First-principles data

BLYP gives Ir₃Cr (space group Pm-3m) a magnetization M of 0.33 μ_B/atom.
LDA gives Y₂O₃ (space group R-3c) (remark: doubtful: it includes the strain energy of another functional's geometry) a heat of formation of -3.88 eV atom⁻¹. As measured, Y2O3 (cubic, Ia-3) has a formation enthalpy of -455.4 kcal/mol (298 K).
r2SCAN gives α-cristobalite SiO₂ (remark: without LO-TO splitting) a top zone-centre optical mode of 1199 cm^-1. In experiments on it, the highest zone-centre phonon is 1196 cm⁻¹ (powder, infrared spectroscopy).
r2SCAN gives Cd₃Hg₂S₄Se (space group I-4m2) a heat of formation of -0.54 eV atom⁻¹.
PET-OMat-S (machine-learned potential) predicts that MoNb₅Si₂ (space group P-4m2) has an average volume per atom of 16.5 Å^3/atom.
rVV10 gives C24H14N2O2Te2 (space group P21/c) (remark: without LO-TO splitting) a top zone-centre optical mode of 3370 cm^-1.
PBEsol predicts that Al₆CoFeMn₄ (space group Amm2) has a magnetization M of 0.65 μ_B/atom.
DD-PBE0 predicts that chalcopyrite AlCuS₂ (space group I-42d) has an absorption edge at α = 10 μm⁻¹ of 4.055 eV, an optical reflectance for 589 nm light of 18.20 %, a real part of the complex refractive index at 589 nm of 2.488, an extinction coefficient at 589 nm of 0.000, a real part of the complex refractive index at 193 nm of 2.331 and an extinction coefficient at 193 nm of 1.029. As measured, AlCuS2 (I-42d) has a refractive index of 2.4 (chalcopyrite).
HSE06@PBE gives W4SeTe7 (space group Pm) a computed band gap of 1.19 eV.
r2SCAN predicts that MgYPd4SnPb (space group C2/m) (at 20 GPa) has a d_max from Pd to its first coordination shell of 3.371 Å and a volume change of -12.18 %.
r2SCAN+rVV10 gives Pd₃Mn₂Ge (space group P-3m1) (under 6 GPa pressure) a mean density of states in a window of roughly ±0.2 eV centred on E_F of 0.389 states/eV per atom, a spin polarisation near the Fermi level of -9.49 % and a largest local spin magnetic moment μ_spin of 4.107 μ_B.
PBEsol predicts that HfTiCN (space group R3m) has a heat of formation of -1.43 eV atom⁻¹.
AM05 predicts that BaZrS4 (space group C2/c) (remark: doubtful: it includes the strain energy of another functional's geometry) has a heat of formation of -1.36 eV atom⁻¹.
optB86b-vdW predicts that TiW₂SiC₄ (space group P3m1) has a heat of formation of 0.20 eV atom⁻¹.
PBEsol predicts that MnCo7 (space group Fm-3m) (+2% biaxial strain in the (001) plane, other dimensions held) has an average in-plane stress (σ_xx + σ_yy)/2 (tensile > 0) of 7.553 GPa.
LDA+SOC predicts that VS₂ (space group P-3m1) (cell parameters taken from SeS₂) has a magnetization M of 0.34 μ_B/atom.
rVV10 gives Ti₄S₂Te₃Se₃ (space group Pm) an average volume per atom of 24.2 Å^3/atom.
PET-OMat-S (machine-learned potential) gives Y₃ScGeBiSe₂ (space group Pm) a heat of formation of -1.30 eV atom⁻¹.
rev-vdW-DF2+SOC predicts that UNI (space group P4/nmm) has a magnetization M of 0.54 μ_B/atom.
r2SCAN gives Mn₂UGe₂ (space group I4/mmm) (ε_biax = +2.4% in the (001) plane) (remark: doubtful) an elastic strain energy of 9.748 meV per atom and an average in-plane stress (σ_xx + σ_yy)/2 (tensile > 0) of 3.418 GPa.
PET-OMat-S (machine-learned potential) gives Al₂InGaN₄ (space group C2/m) (uniaxial strain ε = +0.75% along [001]) an average volume per atom of 10.0 Å^3/atom.
r2SCAN+D3(BJ) predicts that Mo₂WS₂Te₄ (space group P3m1) has a length of lattice vector a of 3.392 Å, a cell parameter along the c axis of 21.04 Å, a theoretical density of 7.526 g/cm^3, an average distance from each atom to its closest neighbor of 2.618 Å, a minimum first-shell coordination distance d_min of W of 2.462 Å and a d_max from W to its first coordination shell of 2.464 Å.
SevenNet-l3i5 (machine-learned potential) predicts that AlBa₃O₄F (space group I4/mcm) has a lowest q = 0 optical phonon frequency ν_opt (minus sign if imaginary) of 23.35 cm^-1.
DD-RSH-CAM predicts that C6H6Cl6FeO9Ru2 (space group P-1) (at 0.5 GPa) has a largest local spin magnetic moment μ_spin of 3.668 μ_B.